triclinic Nb₅BiNa₆F₃₆ (P1, no. 1) / optB86b-vdW / atomic volume: 15 Å³ per atom
Na3CaBiO5 (C2/m) / r²SCAN+rVV10 / atomic volume: 13 Å³ per atom
orthorhombic Ta₄SiTe₄ (Pbam, no. 55) / DFT (r2SCAN) / net magnetization: 0.0 μ_B/atom
triclinic HgCdZnS₃HCl (P1̄, no. 2) / HSE06+D3 / net magnetization: 0.0 μ_B/atom
orthorhombic AlLaSrO₄ (Cmcm, no. 63) / DFT (r2SCAN) / formation enthalpy: -3.4 eV/atom
(101)-oriented orthorhombic GaSbTe surface (Pnma, no. 62) / DFT (r2SCAN) / surface energy γ: 0.1 J/m^2
CaMnO3 (Pnma) / DFT (r2SCAN) / formation enthalpy: -2.6 eV/atom; vs measured: formation enthalpy = -1238 kJ/mol (powder)
Ti2Ni-type CoHf₂, compare: mixture / LDA against the same mixture relaxed again / LDA energy relative to the mixture of competing phases: -28 meV per atom
tetragonal Ag₂LiSbS₄ (I4̄, no. 82) / r²SCAN+rVV10 / atomic volume: 23 Å³ per atom
tetragonal PaHoO₄ (I4₁/amd, no. 141) / DFT (r2SCAN) / shear modulus: 92 GPa / elastic modulus: 241 GPa
monoclinic GaTeI (P2₁/c, no. 14) / r²SCAN+D4 / net magnetization: 0.0 μ_B/atom
trigonal Sc₄Cs₂S₅ (P3̄m1, no. 164) / r²SCAN+rVV10 (remark: the magnetic order is undecided) / net magnetization: 0.0 μ_B/atom